DFT results

formula & space group & case & theory & computed band gap [eV] & experiment \\
\hline
Ca3PtAl3Sn2 & - & (10-10) film, about 12 Å thick (on the ordered crystal's own axes) & HSE06 & 0.0 & - \\
Zr2TiS6 & C2/m & - & r²SCAN-L & 0.8 & - \\
hexagonal PtS2 & P63mc & isolated sheet, 1-layer & LDA & 1.8 & PtS2 (1T layered, P-3m1): band gap = 1.03 eV (few layers, film, 3.8 nm, 77 K, STS) \\
rhombohedral Tl2SrO2 & R-3m & - & HISS & 2.8 & - \\
hexagonal Ti2Si(10-10) surface & P-62m & 17.7 Å thick film & r²SCAN & 0.0 & - \\
tetragonal CeOBiS2(100) surface & P4/nmm & 8.1 Å thick film & PBEsol & 0.0 & - \\
rhombohedral Au3Na2KP2 & R-3m & - & AM05 & 0.3 & - \\
rutile-type ZrO2 & - & - & HSE06 & 5.3 & ZrO2 (phase not stated): band gap = 5.8 eV (gate oxide) \\
hexagonal AlAuCa & P-62m & - & PBEsol & 0.0 & - \\
Cs3Rb2I5 & - & (100) film, about 8 Å thick ({211} on the underlying cubic axes) & HSE06 & 3.6 & - \\
Ti3FeIr2 & P4/mmm & (101) surface, 5.6 Å film & TASK & 0.0 & - \\
NaMgCuF6 & P312 & (11-20) surface, 7.7 Å film & PBEsol & 0.5 & - \\
hexagonal Si3C(11-20) surface & P-6m2 & 6.8 Å thick film & HSE06 & 0.7 & - \\
CrPd3Cu3 & - & (0001) film, about 11 Å thick (on the ordered crystal's own axes), with Mn for the outermost Cr & r²SCAN & 0.0 & - \\
Ni6Fe5Ge & - & (001) surface slab, ~10 Å thick, indexed on the ordered crystal's axes, outermost Fe replaced by Mn & PBEsol & 0.0 & - \\
trigonal Al6RhIrNb4 & P-3m1 & - & SCAN & 0.0 & - \\